DFT results

1. MnCoPtNi [#47], +1.5% biaxial strain parallel to (001), zero out-of-plane strain: DFT-HSE06 minimum optical phonon frequency ω_min at the Γ point (imaginary modes negative) 138.1 cm-1
2. LaGa6Zn [P4/mmm]: HISS calculated band-gap energy 0.0 eV
3. Zr2PdSi2 [Immm]: r2SCAN+SOC heat of formation -1.0 eV/atom
4. Mg₂Cd₄ZnTe₇ [#160]: PET-MAD-S 1.6+D3(BJ) (machine-learned potential) cell volume per atom 33 A^3/atom
5. SrRuCuSi₂ [#119]: PET-OMat-S (machine-learned potential) minimum optical phonon frequency ω_min at the Γ point (imaginary modes negative) 137.3 cm-1
6. Ni5Sn [Cmmm]: DFT-PBEsol minimum optical phonon frequency ω_min at the Γ point (imaginary modes negative) 138.8 cm-1
7. Mo₂N [#194]: SevenNet-0 (machine-learned potential) cell volume per atom 12 A^3/atom [lab value: Mo2N (I41/amd): volume = 11.76 Å³/atom (diffraction)]
8. In₂TeS₅ [#1]: DFT-r2SCAN calculated band-gap energy 2.1 eV
9. Cd3HgTe4 [P3m1]: PET-OMAD-S (machine-learned potential) cell volume per atom 34 A^3/atom
10. B3N2P [I-4m2], +4.5% uniaxial strain along [100]: AM05 cell volume per atom 8 A^3/atom
11. SrCa₃Ag₆Ge₂ [#160]: DFT-r2SCAN minimum optical phonon frequency ω_min at the Γ point (imaginary modes negative) 26.87 cm-1
12. La6BiSe12 [R-3]: DFT-r2SCAN calculated density 5.535 g/cm^3, mean NN distance 2.895 Å, unit-cell edge length a 12.81 Å, unit-cell parameter c 12.61 Å, d_avg (Se site to first-shell neighbours) 2.936 Å